crystal	space group	system	measured	functional	remark	result
orthorhombic MnS₂	Pnnm	uniaxially strained by -1.5% along [100]	unstrained MnS2 (Pa-3): volume 18.76 Å³/atom (diffraction)	AM05	-	V/N 13 Å3/atom
W2VN3	Pmn21	-	-	SCAN	-	average DOS within approximately ±0.4 eV of the Fermi level 0.503 states/eV per atom
zinc-blende TiC	F-43m	-	-	GW (G₀W₀@LDA)	-	calculated Eg (direct) 0.794 eV
Bi₂Sb₂SeS₃Te₂	-	free-standing 2D crystal	-	DFT (PBEsol)	doubtful	valence band maximum below the vacuum level 5.7 eV
WS3	Pm-3m	+4.5% biaxial strain in the (001) plane	-	DFT (PBEsol)	without LO-TO splitting	ω_max(Γ) 390 cm-1
cubic Ga₄PN₃	P4̄3m	-	-	PET-OMat-S (machine-learned potential)	-	V/N 14 Å3/atom
rhombohedral BaSc₂TiO₆	R32	-	-	r2SCAN meta-GGA	-	electron effective mass m* 1.13 m_0
α-quartz SiO₂	P3₂21	-1.2% equibiaxial strain in (0001)	-	r2SCAN meta-GGA	doubtful	hole eff. mass (directional harmonic avg.) 3.309 m_0
β-ZrNCl	-	under 3 GPa	ZrNCl (R-3m) at ambient pressure: volume 17.29 Å³/atom (diffraction)	PBE+D3(BJ)	-	V/N 16 Å3/atom
Al3AsSb2	Imm2	-	-	r2SCAN meta-GGA	-	calculated E_gap 1.3 eV
cubic TiNbCl₆	Fm3̄m	-	-	SCAN	-	average DOS within approximately ±0.2 eV of the Fermi level 0.621 states/eV per atom
Ba2FeNbO6	Amm2	-	-	DFT (PBE)	-	magnetization M 0.4 μB/atom